compound & symmetry & case & theory & remark & net magnetic moment [μB per atom] & expt. \\
\hline
YTiO$_{3}$ & P6$_{3}$/mmc, #194 & - & PBEsol+U & - & 0.04 & YTiO3 (phase not stated): saturation moment per atom 0.168 μB (4.2 K, b and c are easy axes, magnetization) \\
Re2S4Cl5 & P1 & - & TASK & - & 0.09 & - \\
CrGeTe$_{3}$ & - & 2D sheet, +2.4% biaxial strain in its plane & PBEsol & - & 0.60 & - \\
Mn & Im-3m, #229 & - & r²SCAN & not the ground state & 1.08 & - \\
Cs$_{2}$TlNiF$_{6}$ & Fm-3m, #225 & - & HSE06 & - & 0.10 & - \\
antiperovskite Fe$_{3}$RhN & - & - & r²SCAN & - & 1.92 & saturation moment per atom 1.66 μB (powder, saturation magnetisation) \\
CaFe$_{2}$O$_{4}$ & I4$_{1}$/amd, #141 & - & PBEsol & - & 0.00 & - \\
BiVTe$_{4}$ & P-6m2, #187 & - & r²SCAN & - & 0.18 & - \\
FePt$_{2}$ & P-3m1, #164 & on the lattice of FeCo2 & rVV10 & - & 0.87 & - \\
VOCl & - & 2D sheet, +2% biaxial strain in its plane & PBEsol & - & 0.67 & - \\
CrMoN$_{2}$ & R-3m, #166 & - & LAK & not the ground state & 0.70 & - \\
RhCo$_{3}$ & P-6m2, #187 & - & PBE & - & 1.43 & - \\
Fe$_{7}$Si$_{4}$ & P-6m2, #187 & on the lattice of Fe7Ge4 & AM05 & - & 1.10 & - \\
MnCo2Pd & Pmm2 & on the lattice of MnCo2Ni & PBEsol & - & 1.17 & - \\
Sr2PVO6 & I4/mmm & - & PBE+U & - & 0.00 & - \\
Li5V8O16 & P-1 & - & r²SCAN & - & 0.03 & - \\
CoNi2Cu4 & Imm2 & +2.25% uniaxial strain along [010] & PBE & - & 0.32 & - \\
PtNi$_{2}$ & P-3m1, #164 & - & PBE & - & 0.57 & - \\
SrNi$_{3}$Si$_{4}$O$_{12}$ & C2, #5 & - & r²SCAN & - & 0.30 & - \\
Ba$_{2}$TiMnO$_{6}$ & Fm-3m, #225 & - & PBE+U & not the ground state & 0.30 & - \\
MoMnP$_{2}$ & P-3m1, #164 & on the lattice of CrMnP2 & PBEsol & - & 0.31 & - \\
Sr2MnO4 & I4/mmm & - & LAK & - & 0.00 & - \\
Eu3La4Pd3 & P63mc & - & PBE+U & - & 2.33 & - \\
CoNiTi$_{2}$O$_{6}$ & R3, #146 & +2.25% shear strain between [1-100] and [11-20] & PBE & - & 0.50 & - \\